Calculated properties

tetragonal Na2GeMoN4 in I-4, No. 82
functional: HSE06
calculated Eg^dir: 3.177 eV

rhombohedral GaAl4N5 in R3m, No. 160, P = 8 GPa
functional: HSE06
calculated Eg^dir: 4.828 eV

monoclinic Al2Si2O7 in C2/m, No. 12
functional: DD-r2SCANH
calculated Eg^dir: 9.483 eV

tetragonal SiGe7 in P-4m2, No. 115, P = 4 GPa
functional: LDA
calculated Eg^dir: 0.429 eV

KLiCdTe2 in I-4m2
functional: N12-SX
calculated Eg^dir: 2.256 eV

trigonal K2Mg2Si2O7 in P-31m, No. 162
functional: GW (G₀W₀@r2SCAN)
calculated Eg^dir: 8.284 eV

rhombohedral GaIn4As3P2 in R3m, No. 160, P = 2 GPa
functional: PBE0
calculated Eg^dir: 1.274 eV

alpha-SnS in Pnma, -1.2% biaxial strain in the (010) plane
functional: HSE06
calculated Eg^dir: 1.609 eV
experiment: unstrained SnS (orthorhombic, Pnma): smallest direct gap = 1.3 eV

trigonal AlBPSb in P3m1, No. 156, ε_biax = +1% in the (0001) plane
functional: HSE06
calculated Eg^dir: 1.676 eV

Mg3Hf2TiIr3Ga3 in Imm2, +2.4% biaxial strain in the (001) plane
functional: HISS
calculated Eg^dir: 1.755 eV

rhombohedral MgZn4Se2Te3 in R3m, No. 160, uniaxial strain ∥ [1-100]: -2%
functional: TASK
calculated Eg^dir: 1.880 eV

cubic aluminum nitride in F-43m, No. 216, uniaxial strain ∥ [001]: +1.5%
functional: evGW@r2SCAN
calculated Eg^dir: 6.692 eV
experiment: AlN (F-43m): smallest direct gap = 5.93 eV (film, spectroscopic ellipsometry)